Simulation summary

crystal  space group  system  functional  calculated Eg (direct) [eV]  measured
Ag2GeS3  Cmc21  -  HSE06@PBE  1.526  smallest direct gap 2.13 eV (powder, UV-vis diffuse reflectance)
(010)-oriented monoclinic AlAs2Ga surface  Cm, No. 8  4.0 Å slab  HSE06@PBE  2.690  -
monoclinic O2PbSn  P21/m, No. 11  atomically thin sheet, 1L  HSE06@PBE  3.542  -
InGaS3  R3c  (11-20) surface, 9.5 Å film  GGA-PBEsol  1.088  bulk InGaS3 (P61): band gap 2.73 eV (imaging spectroscopic ellipsometry)
(11-20)-oriented rhombohedral AlO3Y surface  R-3c, No. 167  10.6 Å slab  HSE06@PBE  5.647  -
(010)-oriented orthorhombic Cd2O4Si surface  Pbam, No. 55  4.9 Å slab  GGA-PBE  0.413  -
(100)-oriented orthorhombic BrCs3I2 surface  Cmmm, No. 65  9.4 Å slab  PBE0@PBE  4.939  -
thortveitite (Sc2Si2O7)  C2/m  (110) surface, 10.1 Å film  WC  4.250  -
(11-20)-oriented rhombohedral HgSeTeZn surface  R3m, No. 160  8.8 Å slab  PBE+D4  1.084  -
(100)-oriented tetragonal AlAs3In2 surface  I-4m2, No. 119  8.5 Å slab  PBE0@PBE  2.209  -
InGaSe2  R3m  sheet, 4 layers  HSE06@PBE  1.190  -
orthorhombic S3TeW2  Pmc21, No. 26  -  HSE03  1.679  -